Calculated properties

r2SCAN run on RbAu (Pm-3m), on the lattice of CsAu finished: computed lowest direct bandgap = 2.297 eV
HSE06@PBE run on WSSe (P3m1) finished: computed lowest direct bandgap = 1.836 eV; vs experiment: WSSe (alloy, P63/mmc): optical gap 1.77 eV (1 layer, micro-photoluminescence peak)
HSE06@PBE run on Ge2N2O (Cmc21, no. 36), +2% axial strain in the [010] direction finished: computed lowest direct bandgap = 4.197 eV
r2SCAN run on SnGeSi2O8 (Pmmm, no. 47) finished: computed lowest direct bandgap = 3.201 eV